Calculated properties

crystal	symmetry	system	theory	result	experiment
TiCoAl₂ intermetallic	P3m1, #156	-	DFT (PBE)	density 4.545 g/cm³; mean distance to the nearest neighbour 2.564 Å; lattice constant a 2.863 Å; lattice constant c 8.276 Å; mean distance from the Co site to its 12 nearest neighbours 2.674 Å	-
TiVHg intermetallic	I4mm, #107	-	DFT (PBEsol)	density 10.06 g/cm³; mean distance to the nearest neighbour 2.764 Å; lattice constant a 2.772 Å; lattice constant c 12.86 Å; mean distance from the Ti site to its 12 nearest neighbours 2.852 Å	-
barium cadmium tin hydride (Ba₂CdSnH₈)	P4mm, #99	-	PBE+D3(BJ)	density 5.015 g/cm³; mean distance to the nearest neighbour 2.189 Å; lattice constant a 4.125 Å; lattice constant c 9.998 Å; mean distance from the Cd site to its 5 nearest neighbours 2.037 Å	-
wurtzite ZnSe	P6₃mc, #186	-	DFT-LDA	density 5.587 g/cm³; mean distance to the nearest neighbour 2.405 Å; lattice constant a 3.920 Å; lattice constant c 6.447 Å; shortest distance from Zn to another atom 2.405 Å	density 5.26 g/cm³ (wurtzite, 300 K), a = 3.98, c = 6.53 Å (wurtzite)
ordered Ti₀.₂₅Zr₀.₇₅O₂	Amm2, #38	-	DFT (PBE)	density 5.527 g/cm³; mean distance to the nearest neighbour 2.007 Å; lattice constant a 3.582 Å; lattice constant b 7.113 Å; lattice constant c 10.60 Å; mean distance from the Ti site to its 4 nearest neighbours 1.958 Å	-
HfSiC2	P3m1	P3m1 order with 12% unlike pairs	DFT (PBE)	density 7.228 g/cm³; mean distance to the nearest neighbour 1.996 Å; lattice constant a 3.324 Å; lattice constant c 22.14 Å	-
copper cadmium scandium oxide (CuCdScO₃)	P3m1, #156	-	DFT (r2SCAN)	density 6.311 g/cm³; mean distance to the nearest neighbour 2.174 Å; lattice constant a 3.240 Å; lattice constant c 7.781 Å; mean distance from the Sc site to its 6 nearest neighbours 2.153 Å	-
zirconium carbide (Zr₃C)	R3̄c, #167	-	DFT (PBEsol)	density 6.444 g/cm³; mean distance to the nearest neighbour 2.284 Å; lattice constant a 5.672 Å; lattice constant c 15.85 Å; mean distance from the C site to its 6 nearest neighbours 2.284 Å	-
SbAs	R3m, #160	-	DFT (PBEsol)	density 6.528 g/cm³; mean distance to the nearest neighbour 2.741 Å; lattice constant a 4.060 Å; lattice constant c 10.52 Å; mean distance from the Sb site to its 3 nearest neighbours 2.741 Å	a = 4.066, c = 10.889 Å (single crystal, 295 K, single-crystal X-ray diffraction); SbAs (allemontite, R-3m): density 6 g/cm³
copper titanium fluoride (CuTiF₆)	P1̄, #2	-	DFT (PBEsol)	density 3.554 g/cm³; mean distance to the nearest neighbour 1.873 Å; lattice constant a 5.091 Å; lattice constant b 5.232 Å; lattice constant c 5.298 Å; mean distance from the Ti site to its 6 nearest neighbours 1.874 Å	-
ordered Ta₀.₅Nb₀.₅C	C2/m, #12	chemically ordered, C2/m	DFT (PBE)	density 11.02 g/cm³; mean distance to the nearest neighbour 2.223 Å; lattice constant a 10.50 Å; lattice constant b 3.169 Å; lattice constant c 8.942 Å; β of the conventional cell 115.2 °	-
ordered W₀.₅Mo₀.₅S₂	P6̄m2, #187	-	PBE+D3(BJ)	density 6.517 g/cm³; mean distance to the nearest neighbour 2.403 Å; lattice constant a 3.151 Å; lattice constant c 12.09 Å; mean distance from the W site to its 6 nearest neighbours 2.407 Å	-